DFT results

* Mg2CaBN3 (P63/mmc), -1% biaxial strain in the (0001) plane: r2SCAN volume 14.1 Å³ per atom
* ZrTiSr2O6 (C2/m, #12): MACE-MPA-0 (machine-learned potential) shear modulus (Hill average) 75.27 GPa, Young's modulus (Hill average) 194.9 GPa, Poisson's ratio (Hill average) 0.295, longitudinal speed of sound in a polycrystal 7.109 km/s, transverse speed of sound in a polycrystal 3.836 km/s, elastic Debye temperature 537.8 K
* SnMgPb2Te4 (R3m, #160), cell parameters taken from Pb2CdSnTe4: HSE06 calculated smallest direct gap 0.880 eV
* Al3Ga2InAs6 (P3m1, #156): PBEsol (remark: doubtful) lattice thermal conductivity along the c axis at 300 K 11.28 W/(m K)
* ErPtP (F-43m): r2SCAN (remark: doubtful: the run may have ended in a false, metastable or unconverged electronic or spin state) net magnetic moment 0.97 μB per atom
* Al4YIn (P-3m1, #164): vdW-DF3-opt2 calculated band gap 0.00 eV
* CuF3 (P6322): PBEsol lowest optical phonon at the zone centre (negative if imaginary) 160.5 cm⁻¹
* NbBiO4 (C2/c, #15): r2SCAN (remark: without LO-TO splitting) highest zone-center phonon frequency 759 cm⁻¹ [expt.: NbBiO4 (Pnna): highest zone-centre phonon = 894 cm⁻¹ (powder, Raman scattering at room temperature)]
* Ir7Ti (Fm-3m, #225), biaxially strained by -2% in the (001) plane: PBEsol lowest optical phonon at the zone centre (negative if imaginary) 102.3 cm⁻¹
* Pb5SeTe4 (C2/m, #12): HSE06 calculated smallest direct gap 1.085 eV
* Sn3CuSr2 (Cm, #8): rev-vdW-DF2 density of states within about 0.2 eV of the Fermi level 0.490 states/eV per atom
* CoIr3Sb4S4 (R3): PBEsol hole mass (harmonic mean over directions) 0.473 m_e, shear modulus (Hill average) 93.28 GPa, Young's modulus (Hill average) 232.3 GPa, elastic constant C11 272.2 GPa, elastic constant C12 89.88 GPa